DFT results

SnGeS₃ [P2₁/c, #14], atomically thin sheet, 2-layer-thick film by r2SCAN+rVV10 -> calculated lowest direct bandgap 1.881 eV; vs experiment: bulk SnGeS3 (P21/c): band gap = 2.23 eV